Computed values

AsO2 (Pnma) was studied in r2SCAN+rVV10, where its lowest optical phonon frequency at Γ equals -72 1/cm and its highest phonon frequency at Γ with the non-analytical term correction equals 938 1/cm.
Within r2SCAN meta-GGA, Zr15WO32 (I-42m) (remark: the magnetic order is undecided) is found to have a magnetization M of 0.04 μB per atom.
Within r2SCAN0, BaHf7IrO16 (P1) is found to have a computed E_gap of 3.80 eV.
The (11-2) surface plane of ordered CaSnAs1.5P0.5 (C2) was studied in r2SCAN+rVV10 (remark: perhaps lowered by a distortion), where its E_surf equals 0.67 J/m².
Within r2SCAN meta-GGA, HoFe3Ge2 (P63/mmc) is found to have an average energy of a set of vacancies of 1.34 eV.
Within r2SCAN meta-GGA, double perovskite SFWO is found to have a site magnetic moment (max.) of 3.65 μ_B and a magnetization of 0.38 T. Experimentally, Sr2FeWO6 (P21/c) has an ordered moment of 3.86 μB (for Fe, 10 K, neutron powder diffraction).
tialite (aluminium titanate) was studied in r2SCAN (on a learned potential's structures, which DFT didn't relax again where its forces were small, with any size correction from that potential's own relaxations), where its lowest energy barrier for long-range migration of interstitial Cu equals 1.256 eV.
The (010) surface plane of Co13Ni2 (P-1) was studied in r2SCAN meta-GGA, where its E_surf equals 2.63 J/m².
ZnZrN2 (I-42d) was studied in r2SCAN meta-GGA, where its volumetric mass density equals 5.61 g cm⁻³ and its E_coh equals 5.21 eV atom⁻¹.
The (10-10) surface plane of Pt2ZnIn2 (P-3m1) was studied in r2SCAN meta-GGA, where its work function equals 4.14 eV.
Within r2SCAN+rVV10, the (211) surface plane of ordered ZnSn0.5Si0.5As2 (I-4) is found to have an E_surf of 0.94 J/m².
Within r2SCAN meta-GGA, the (001) surface plane of Y2Pd3Au4 (Cmcm) is found to have an E_surf of 1.17 J/m².